Q: What does r2SCAN meta-GGA give for a dilute As dopant in Ti₃VC₄ (Cmmm, No. 65)?
A: The heat of solution of As on C's site is 2.46 eV, the heat of solution of As on C's site at saturation is 2.65 eV and the change of volume by one atom of As on C's site is 13.5 Å³.

Q: What does r²SCAN+rVV10 give for ordered Hg₀.₂₅Cd₀.₇₅S (I4̄2m, No. 121)?
A: The formation energy is -0.64 eV per atom.

Task: estimate the r2SCAN meta-GGA result for the (001) surface of Sc7In8HfSe16 (C2/m).
Answer: surface energy 0.09 J/m²

Q: What does DFT-LDA give for Zr₄Ni₃Ir (Pmm2, No. 25)?
A: The volume is 16.3 Å³ per atom.

Task: estimate the DFT (PBEsol) result for C16 Zr₂Fe.
Answer: density 7.35 g/cm³, energy above competing phases 6 meV/atom and states at Fermi level 0.93 per eV per atom

Q: What does r2SCAN meta-GGA give for the (100) surface of Ag16Cu8RhO4(PO4)7 (P1) (remark: may be polar)?
A: The surface energy is 0.54 J/m².

Task: estimate the r²SCAN+rVV10 result for Lu2CCl2 (R-3m).
Answer: shear modulus 29 GPa and Young's modulus 72 GPa

Q: What does r2SCAN meta-GGA give for ordered Cd₀.₇₅Zn₀.₂₅Se (P4̄3m, No. 215) (remark: no self-trapped carrier was found)?
A: The hole self-trapping energy is 0.00 eV.

Q: What does DD-RSH-CAM with spin-orbit coupling give for anti-K2NiF4-type Ca₄Bi₂O?
A: The calculated excess of the least direct gap over the band gap by DD-RSH-CAM is 0.34 eV.

Q: What does r2SCAN meta-GGA give for Ba₂WO₃F₄ (Cc, No. 9)?
A: The electronic permittivity by r2SCAN is 2.99.

Q: What does r²SCAN+U give for BiFeO3 (P4mm)?
A: The free energy of adsorbed OH is 0.95 eV.

Q: What does r2SCAN meta-GGA give for Cu₇Au₅ (C2/m, No. 12)?
A: The density is 14.01 g/cm³, the energy above competing phases is 19 meV/atom, the cohesive energy is 3.73 eV/atom and the states at Fermi level is 0.26 per eV per atom.

Q: What does r2SCAN meta-GGA give for the (041) surface of Nd₂Rh₄In₃ (Cmce, No. 64)?
A: The surface energy is 1.38 J/m².

Q: What does r2SCAN meta-GGA give for Zr₂CoCuGe₂ (Pmc2₁, No. 26)?
A: The largest atomic moment is 1.27 μB, the magnetisation is 0.00 T, the size of the spin polarisation at Fermi level is 0.00 % and the lead of parallel spins over the best other order is -49 meV per magnetic atom.

Q: What does band alignment (HSE06, as a correction to r²SCAN) give for the (001) surface of lead titanium oxide (PbTiO₃) (Pbam, No. 55) (against: GaAs) (remark: from the mean of two faces 1.1 eV apart; the crystal distorts in a learned potential)?
A: The barrier for electrons from GaAs by HSE06 is 1.06 eV, the barrier for holes from GaAs by HSE06 is 0.28 eV and the limiting barrier from GaAs by HSE06 is 0.28 eV.

Task: estimate the r²SCAN+rVV10 result for MgGeAs2 (I-42d).
Answer: elongation of the equilibrium shape 1, flatness of the equilibrium shape 1.03, share of the equilibrium shape on its main form of face 44 %, mean surface energy of the equilibrium shape 0.822 J/m², formation energy of a 5 nm particle -0.186 eV per atom and sphericity of the equilibrium shape 0.94

Task: estimate the the study of a defect (r²SCAN, against HSE06's band edges, with one trapped carrier's self-interaction removed) result for substitutional yttrium on the calcium site in ordered Ca₇Hg₀.₅Cd₀.₅O₈ (P4/mmm, No. 123).
Answer: defect's formation energy in mid-gap, under the growth that favours it 0.24 eV

Q: What does PET-MAD, on structures that it relaxed and DFT didn't give for the (110) surface of L21 Co₂FeSi (remark: on (110), next to Co and Fe)?
A: The energy of H2's fragments side by side by a learned potential, which relaxed the structures is -1.73 eV.

Task: estimate the r2SCAN meta-GGA result for Na₂Sn(SO₄)₂ (R3̄m, No. 166).
Answer: volume 12.2 Å³ per atom

As measured, EuO (Fm-3m) has a work function of 1.8 eV.
Q: What does r²SCAN+rVV10 give for the (210) surface of rock-salt europium(II) oxide?
A: The work function is 2.33 eV.

Task: estimate the r2SCAN meta-GGA result for the (213̄0) surface of PtIn (P6₃/mmc, No. 194).
Answer: work function 4.33 eV

Task: estimate the the study of doping limits (r²SCAN, against HSE06's band edges) result for NaAlSe₂ (I4/mcm, No. 140).
Answer: n-type doping limit below the conduction-band bottom 1.39 eV

Task: estimate the r2SCAN meta-GGA result for Nb₁₆N (P4/mmm, No. 123) (no spin).
Answer: volume 17.4 Å³ per atom

Task: estimate the r²SCAN+rVV10 result for MnIn₇As₈S₃₂ (I4̄, No. 82).
Answer: shear modulus 12 GPa and Young's modulus 30 GPa

Q: What does r2SCAN meta-GGA give for TiV2C2 (R-3m)?
A: The bulk modulus is 237 GPa.

Task: estimate the rev-vdW-DF2 result for TaPtTe₅ (Cmcm, No. 63).
Answer: volume 28.1 Å³ per atom

Task: estimate the r2SCAN meta-GGA result for MoPd7 (I4/mmm).
Answer: volume 14.9 Å³ per atom

Task: estimate the r2SCAN meta-GGA result for Ti3V3N (Fd-3m).
Answer: bulk modulus 180 GPa

Q: What does r2SCAN meta-GGA give for InTaO₃ (C2/m, No. 12)?
A: The depth of the self-trapped electron's level is 1.12 eV and the electron self-trapping energy is 0.37 eV.

When Sr2Ge (Pnma) is measured, the volume is 33.67 Å³/atom (diffraction).
Q: What does r²SCAN+rVV10 give for orthorhombic Sr2Ge (Pnma)?
A: The volume is 33.1 Å³ per atom.

Q: What does HSE06 hybrid DFT give for KPbF5 (C2/c)?
A: The calculated least direct gap is 5.13 eV.

Q: What does HSE06 hybrid DFT give for Cd₂GeSe₄ (I4̄, No. 82)?
A: The net magnetic moment is 0.00 μB per atom.